At the GGA-PBE level, Ge3 Sn1 (P3m1) (strained +1.5% in shear between [1$\bar{1}$00] and [0001]) shows a density of states within about 0.2 eV of the Fermi level of 0.084 states/eV per atom, an energy relative to the unstrained cell of 0.537 meV/atom and a shear stress of 0.425 GPa.

At the WC level, Br1 Pb1 S2 Sb1 (C2/m) (uniaxial strain ε = -1% along [100]) (remark: doubtful) shows a hole mass (harmonic mean over directions) of 0.699 m_e.

At the PBE0@PBE level, Cd2 Mg1 S4 Sn1 (Pmm2) shows a calculated band gap of 2.6 eV.

At the GGA-PBE level, Mg3 N4 Zn3 (P2/m) shows a calculated band gap of 0.9 eV.

At the EAM (force field) level, Co2 Fe3 Ni1 (P$\bar{3}$m1) (remark: without LO-TO splitting) shows a top optical phonon of 286 cm⁻¹.

According to DFT-LDA, epsilon-Fe (strained +1.12% in shear between [1$\bar{1}$00] and [11$\bar{2}$0]) has a mean distance to the nearest neighbour of 2.354 Å, a shortest distance from Fe to its first shell of neighbours of 2.354 Å and a longest distance from Fe to its first shell of neighbours of 2.418 Å.

At the rVV10 level, Ti4S2Se3Te3 (P3m1) (on the lattice of Mo4S2Se3Te3) shows a density of states within about 0.4 eV of the Fermi level of 0.788 states/eV per atom.

At the GGA-PBEsol level, N2 Nb1 Ta1 (Pmm2) shows a longest distance from N to its first shell of neighbours of 2.229 Å.

At the GGA-PBEsol level, N1 O4 Sc1 (I4$_1$/amd) shows an elastic constant C13 of 104.6 GPa, an elastic constant C33 of 489.1 GPa, an elastic constant C44 of 72.21 GPa, a Poisson's ratio (Hill average) of 0.295, a longitudinal speed of sound in a polycrystal of 7.768 km/s and a transverse speed of sound in a polycrystal of 4.188 km/s.

According to PET-OMat-S+D3(BJ) (machine-learned potential), Ga6N5P (P-6m2) (remark: without LO-TO splitting) has a top optical phonon of 775 cm⁻¹.

According to GGA-PBEsol, GaAl2As3 (I-4m2) (on the lattice of GaAl2P3) has an elastic constant C33 of 147.6 GPa and an elastic constant C44 of 53.89 GPa.

According to r2SCAN meta-GGA, Ag1 In1 O6 Si2 (I$\bar{4}$2m) (remark: doubtful) has a hole mass (harmonic mean over directions) of 1.328 m_e.

At the GGA-PBEsol level, In1 Ir1 Th1 (P$\bar{6}$2m) shows an energy of formation of -0.8 eV per atom.

According to HSE03, CSi9 (I-4) has a calculated band gap of 1.2 eV.

According to PBE+U, O6 Pb2 Sn1 Ti1 (P4mm) has a mean electron mass of 0.51 electron masses.

At the r2SCAN meta-GGA level, Cd1 Pb1 S1 Se1 (Pmm2) shows a calculated band gap of 0.0 eV.

At the GGA-PBEsol level, PtPb3Se2Te2 (Pm) shows an energy of formation of -0.3 eV per atom.

At the PET-OMAD-S (machine-learned potential) level, HfTiC2 (P4/mmm) shows an elastic constant C44 of 131.4 GPa, a Poisson's ratio (Hill average) of 0.235, a longitudinal speed of sound in a polycrystal of 7.041 km/s, a transverse speed of sound in a polycrystal of 4.144 km/s and an elastic Debye temperature of 611.6 K.

At the r²SCAN+D4 level, demicheleite-(Br) (BiSBr) (Pnma) (under biaxial strain of -3% in the (100) plane) shows a calculated band gap of 2.2 eV. Measurements on unstrained BiSBr (Pnma) find a band gap of 1.95 eV (experimental value quoted from Springer Materials).

At the DFT-LDA level, C1 Hf1 N1 Nb1 (R3m) (ε = +3% along [1$\bar{1}$00], all other strain components zero) shows a density of states within about 0.2 eV of the Fermi level of 0.334 states/eV per atom, a mean Fermi velocity of 6.692 10⁵ m/s, an energy relative to the unstrained cell of 16.48 meV/atom and a uniaxial stress, positive in tension of 15.63 GPa.

At the r2SCAN meta-GGA level, orthorhombic Ag2SO4 (Fddd) (-2% biaxial strain in the (100) plane) shows a mean electron mass of 0.47 electron masses.

According to GGA-PBE, Fe1 Pd4 Sn5 Y3 (C2/m) has a lattice constant a of 17.59 Å, a lattice constant b of 4.457 Å, a lattice constant c of 14.26 Å and a β of the conventional cell of 100.6 °.

At the SevenNet-l3i5 (machine-learned potential) level, Ca2 O6 Sn1 Te1 (C2/m) (under biaxial strain of +1% in the (001) plane) shows an energy relative to the unstrained cell of 1.610 meV/atom and a mean in-plane stress, positive in tension of 1.875 GPa.

At the DFT-LDA level, Cu5 Pt3 (P2/m) shows a density of states within about 0.2 eV of the Fermi level of 0.558 states/eV per atom.

At the HSE06@PBE level, Cd1 S4 Zn3 (Pm) shows a calculated band gap of 2.9 eV. Experiment gives Cd0.25Zn0.75S (alloy, P63mc) a band gap of 3.2 eV (film, optical absorption).

At the rigid-ion Morse (force field) level, Ba4 O10 Ti3 (Cmce) (uniaxial strain ε = -1.5% along [010]) shows a volume of 14 Å³ per atom.

At the GGA-PBE level, Ni2 Zr1 (Fd$\bar{3}$m) shows a density of states within about 0.2 eV of the Fermi level of 1.036 states/eV per atom.

At the PET-MAD-S 1.6 (machine-learned potential) level, Mo1 W7 (P$\bar{4}$m2) (uniaxial strain ε = -2% along [110]) shows an energy relative to the unstrained cell of 6.117 meV/atom and a uniaxial stress, positive in tension of -6.107 GPa.

At the GGA-PBEsol level, Al2 Mg1 O4 (Fd$\bar{3}$m) (at the lattice parameters of MgRh$_2$O$_4$) shows a bulk modulus of 97 GPa. As measured, Al2 Mg1 O4 (spinel, Fd-3m) has a bulk modulus of 194 GPa (high-pressure structure study).

At the GGA-PBE level, Mo1 P1 (P$\bar{6}$m2) shows a density of states within about 0.2 eV of the Fermi level of 0.400 states/eV per atom, a mean Fermi velocity of 6.060 10⁵ m/s, a shear modulus (Hill average) of 138.5 GPa, a Young's modulus (Hill average) of 343.5 GPa, an elastic constant C11 of 345.8 GPa and an elastic constant C12 of 120.3 GPa.

According to RPBE, InGaAlN3 (Cm) (+1.5% biaxial strain in the (001) plane) has a calculated band gap of 1.3 eV.

According to GGA-PBEsol, w-BN (under biaxial strain of +0.75% in the (0001) plane) has a strain normal to the (0001) plane of -0.084 %.